formula	symmetry	case	functional	remark	result	measured
MgF₂ (magnesium fluoride)	P2/m	-	r2SCAN+rVV10	-	D_calc 3.09 g/cm^3; E_hull (compound itself excluded from the hull) 96 meV per atom; cohesive energy (E_coh) 4.97 eV/atom	MgF2 (P42/mnm): cohesive energy = 4.91 eV per atom (heats of formation); MgF2 (sellaite, P42/mnm): density = 3.18 g/cm³
SrSnAs₂ (strontium tin arsenide)	C2/c	-	r2SCAN+rVV10	-	elastic shear modulus 22 GPa; Young's modulus E 57 GPa	-
intermetallic CaPd₆Bi	P-6m2	hydrogen at an interstitial site (Hᵢ)	r2SCAN	-	binding energy for single-H insertion 0.79 eV; volume change on inserting one H atom 3.1 Å3; change in the cell's net magnetic moment due to a single hydrogen interstitial 0.00 μB	-
Ti₃P₄ (titanium phosphide)	R-3m	(0001) slab, slab: large	BEEF-vdW, on RPBE's structures	-	CO adsorption energy (BEEF-vdW) -0.23 eV	-
MgZnO2	P4/mmm	-	a fit to the RPA's screening (on r2SCAN's bands)	-	range-separation parameter μ 1.47 Å⁻¹	-
Sc2VRe3	R-3m	no spin	r2SCAN	-	D_calc 11.46 g/cm^3; cohesive energy (E_coh) 6.24 eV/atom; DOS(EF) 0.635 per eV per atom	-
Al₁₀Mg₄LiNaTe₂₀	I-4	-	HSE06	-	theoretical SOC-corrected band gap 2.66 eV	-
KLu₂CuS₄ (potassium lutetium copper sulfide)	Cmcm	-	r2SCAN	-	B0 61 GPa	-
CuMgZnTe3	C2/m	(001) surface	r2SCAN+rVV10	-	specific surface energy 0.34 J/m2	-
costibite CoSbS	Pmn21	-	r2SCAN	-	net magnetic moment μ 0.00 μB/atom	-
Cu₂SrSiSe₄	P3₁21	-	r2SCAN+rVV10	-	net magnetic moment μ 0.00 μB/atom	-
intermetallic IrPdSn₂	P-3m1	-	r2SCAN+rVV10	-	B0 143 GPa	-
intermetallic Ca₂Ir₂Al	C2/c	(11-1) slab	RPBE	on (11−1), nearest to Ir	RPBE activation energy for N₂ dissociation from the gas phase 1.64 eV; activation barrier Ea for N₂(ads) dissociation calculated with the RPBE functional 2.44 eV; RPBE energy of the N₂ dissociation transition state relative to the gas-phase molecule and clean surface 1.64 eV; E_ads(dissociated N₂, adjacent fragments, RPBE) -0.03 eV	-
Pr₂O₂Te	I4/mmm	-	HSE06	4f levels left out	theoretical direct band gap 2.96 eV; theoretical SOC-corrected band gap 2.24 eV	band gap = 2.6 eV (powder, diffuse reflectance)
TlSi₁₅As	P3m1	-	r2SCAN	-	formation energy per atom 0.03 eV/atom	-
Ta₃AlC (tantalum aluminum carbide)	Cmcm	(130) slab	r2SCAN	-	E_vac − EF 4.55 eV	-
CsAsS₃	C2/m	-	HSE06	-	theoretical Eg 2.33 eV	-
Li₇Ag₂As₃ (lithium silver arsenide)	P6₃/m	-	r2SCAN+rVV10	-	D_calc 4.11 g/cm^3; E_hull (compound itself excluded from the hull) 13 meV per atom; cohesive energy (E_coh) 2.86 eV/atom	-
Cu₂Ta₄O₁₁ (copper tantalum oxide)	C222₁	-	HSE06	-	theoretical direct band gap 2.97 eV; theoretical SOC-corrected band gap 2.55 eV; D_calc 8.13 g/cm^3; E_hull (compound itself excluded from the hull) 23 meV per atom	-
Hf₂B₂O₇	P4₁2₁2	-	r2SCAN	-	theoretical Eg 4.71 eV	-
La₂Pd₁₂P₇ (lanthanum palladium phosphide)	P-6	-	r2SCAN+rVV10	-	net magnetic moment μ 0.00 μB/atom	-
Ba₉Bi₂Te₆ (barium bismuth telluride)	P2₁/c	(10-1) slab	r2SCAN+rVV10	-	specific surface energy 0.43 J/m2	-
ScRh₄Si₂ (scandium rhodium silicide)	P4₂/mnm	-	PBEsol	-	elastic shear modulus 62 GPa; Young's modulus E 170 GPa	-
PtPdSb₂Se₂	Pca2₁	-	r2SCAN+rVV10	-	formation energy per atom -0.42 eV/atom	-